Computed values

Pb$_{2}$HfTiO$_{6}$ in P4mm, no. 99, +0.8% biaxial strain in the (110) plane by MACE-MPA-0 (machine-learned potential) => average volume per atom 14.1 Å3/atom
1T-HfS2 in P-3m1 by DFT (r2SCAN) => theoretical smallest direct gap 2.207 eV
BaZrPb$_{2}$Se$_{7}$ in Imma, no. 74, at 3 GPa by DFT (PBEsol) => average volume per atom 28.2 Å3/atom
SnCdSSe in Pm, +1.5% biaxial strain in the (001) plane by rev-vdW-DF2 => theoretical E$_{gap}$ 0.00 eV
Cd$_{3}$ZnSe$_{2}$Te$_{2}$ in Cm, no. 8, -3% uniaxial strain along [001], other dimensions held by DFT-LDA => average electron effective mass 0.06 m₀
TiO2 in Fd-3m, at 4.5 GPa by DFT (PBE) (remark: without LO-TO splitting) => highest optical phonon frequency at Γ 1036 cm^-1; vs experimental value: TiO2 (rutile, P42/mnm) at ambient pressure: highest zone-centre phonon = 826 cm⁻¹ (B2g, highest Raman-active mode)
fcc Fe in Fm-3m by DFT (PBE) (remark: not the ground state) => density of states N(E) averaged over approximately E$_{F}$ ± 0.2 eV 1.491 states/eV per atom, mean carrier speed at the Fermi energy 3.710 10⁵ m/s, electron spin polarization in an energy window around E$_{F}$ 19.17 %, isotropic shear modulus μ (Hill approximation) 137.3 GPa, E$_{VRH}$ 336.6 GPa, C11 328.0 GPa; vs experimental value: Young's modulus = 120 GPa (austenite (fcc), 1185 K, dynamic technique), C11 = 154 GPa (fcc, 1428 K); Fe (bcc, Im-3m): shear modulus = 81.6 GPa
TiHfFe$_{4}$ in F$\bar{4}$3m, no. 216 by DFT (PBEsol) (remark: doubtful) => density of states N(E) averaged over approximately E$_{F}$ ± 0.2 eV 1.024 states/eV per atom, electron spin polarization in an energy window around E$_{F}$ -9.52 %, maximum atom-resolved spin moment 1.662 Bohr magnetons
NiO (nickel oxide) in P4$_{2}$/mmc, no. 131, -2% uniaxial strain along [100] by SevenNet-l3i5 (machine-learned potential) (remark: without LO-TO splitting) => highest optical phonon frequency at Γ 498 cm^-1; vs experimental value: unstrained NiO (R-3m): highest zone-centre phonon = 398.6 cm⁻¹ (295 K, infrared reflectivity)
GeSe, sheet, on the lattice of GeS by DFT (PBEsol) => mean NN distance 2.521 Å, separation of the outermost nuclei along the surface normal 2.700 Å, mean distance d$_{avg}$ of the 3 nearest atoms from the Se site 2.586 Å
PbSi$_{4}$C$_{5}$ in I$\bar{4}$, no. 82 by PET-OMat-S (machine-learned potential) => frequency of the lowest Γ-point optical mode (negative values denote imaginary frequencies) 180.6 cm^-1
h-boron nitride in P6$_{3}$/mmc, no. 194, -1% biaxial strain in the (0001) plane by HSE06@PBE => theoretical E$_{gap}$ 4.89 eV; vs experimental value: unstrained BN (hexagonal (α-BN), P63/mmc): band gap = 6.0 eV (approximate)
trigonal S2Se2VW in P3m1, #156 by PBE+D3(BJ) => average volume per atom 18.2 Å3/atom
HfZr$_{4}$N$_{5}$ in R$\bar{3}$m, no. 166, -1.5% uniaxial strain along [0001] by DFT (PBE) => strain averaged over the two transverse directions 0.468 %
In$_{3}$P$_{2}$As in P3m1, no. 156, +0.75% biaxial strain in the (0001) plane by DFT-LDA => strain energy 1.231 meV/atom, direction-averaged in-plane stress σ$_{ip}$ (positive for tension) 1.014 GPa
hexagonal La2O3 in P-3m1, +1.5% biaxial strain in the (10-10) plane by HSE06@PBE => theoretical E$_{gap}$ 5.69 eV; vs experimental value: unstrained La2O3 (hexagonal, P-3m1): band gap = 5.8 eV
Pd3Ir2NiSi3 in Pm by DFT-LDA (remark: doubtful: it includes the strain energy of another functional's geometry) => formation energy -0.61 eV/atom
hcp Ru in P63/mmc, -1% biaxial strain in the (0001) plane by PET-OMat-S (machine-learned potential) (remark: without LO-TO splitting) => highest optical phonon frequency at Γ 248 cm^-1
Sn3SiO8 in C2/m by DFT (PBE) => hole conductivity effective mass (directional harmonic mean) 1.635 m₀
SnBi$_{2}$Te$_{4}$, 2D slab by DFT-LDA => formation energy -0.18 eV/atom
La2GeCl2 in R-3m by MACE-MPA-0+D3(BJ) (machine-learned potential) => compression modulus 30 GPa
Pb$_{2}$SSe in P4/mmm, no. 123 by MACE-MPA-0 (machine-learned potential) => frequency of the lowest Γ-point optical mode (negative values denote imaginary frequencies) -49.21 cm^-1
Ag$_{3}$Cd in Pnnm, no. 58, -0.5% biaxial strain in the (100) plane by DFT (PBE) => average volume per atom 18.7 Å3/atom
Zn$_{3}$S$_{2}$Se in I$\bar{4}$m2, no. 119 by HSE06@PBE => theoretical E$_{gap}$ 2.85 eV
Tl3Br2I in P-6m2, -0.5% uniaxial strain along [0001] by DFT (PBEsol) => static dielectric constant κ 17.5
InB$_{7}$N$_{8}$ in Imm2, no. 44 by DFT-LDA (remark: doubtful: it includes the strain energy of another functional's geometry) => formation energy -0.74 eV/atom
WSe$_{3}$ (tungsten triselenide) in P6/mmm, no. 191 by PET-OMAD-S (machine-learned potential) => isotropic shear modulus μ (Hill approximation) 27.47 GPa, E$_{VRH}$ 71.97 GPa, C11 124.5 GPa, C12 34.36 GPa, C13 20.97 GPa, C33 168.7 GPa
Ta$_{8}$C$_{5}$ in R$\bar{3}$m, no. 166, +1.5% uniaxial strain along [0001] by MACE-MPA-0 (machine-learned potential) => average volume per atom 13.1 Å3/atom
ScSbSe3, sheet by hybrid DFT (HSE06) (remark: doubtful) => E$_{vac}$ − E$_{VBM}$ 5.26 eV
NbO$_{2}$ (niobium dioxide) in I4$_{1}$/a, no. 88 by PET-OMat-S (machine-learned potential) => average volume per atom 12.3 Å3/atom
Cd$_{3}$AsSb in Cmme, no. 67 by DFT (PBE) => theoretical E$_{gap}$ 0.00 eV
GaAl$_{3}$As$_{4}$ in Amm2, no. 38, +1.2% biaxial strain in the (100) plane by GW (G0W0 from PBE) => theoretical E$_{gap}$ 1.76 eV; vs experimental value: unstrained Ga0.25Al0.75As (alloy, F-43m): band gap = 2.0 eV (300 K, indirect, Schottky barrier photoresponse)